Simulation summary

We ran r²SCAN+rVV10 on Y2Ge3Te6 (C2/m) and found that its mean atomic volume is 30.2 Å^3/atom.
When Ca1 In1 N1 (Cmcm) is calculated with r²SCAN+rVV10, the mean atomic volume is 17.6 Å^3/atom.
When HfInB (C2/m) is calculated with DFT (r2SCAN), the mean atomic volume is 16.2 Å^3/atom.
We ran DFT (PBEsol) on As4 Cr2 V2 W1 (C2/m) and found that its mean atomic volume is 14.8 Å^3/atom.
When ZrSiS (P4/nmm) is calculated with DFT (PBEsol), the mean atomic volume is 16.6 Å^3/atom. In experiments on it, the volume is 16.95 Å³/atom (diffraction).
When B3 Ni7 (P63mc) is calculated with DFT (r2SCAN), the mean atomic volume is 8.9 Å^3/atom.
When AgZn7Al7GeP8S8 (R3m) is calculated with r²SCANh, the mean atomic volume is 20.2 Å^3/atom.
When Al1 Co1 O2 (R-3m) is calculated with DFT (r2SCAN), the mean atomic volume is 9.9 Å^3/atom.
We ran r²SCAN+rVV10 on Cs1 In3 Pt2 (P-3m1) and found that its mean atomic volume is 27.2 Å^3/atom.
When HfOsIrIn (F-43m) is calculated with DFT (r2SCAN), the mean atomic volume is 16.8 Å^3/atom.
When Au2 Ta9 (I4/mmm) is calculated with DFT (r2SCAN), the mean atomic volume is 17.8 Å^3/atom.
We ran DFT (r2SCAN) on Cu3 Li1 Se2 Si1 Te2 (Pnma) and found that its mean atomic volume is 21.5 Å^3/atom.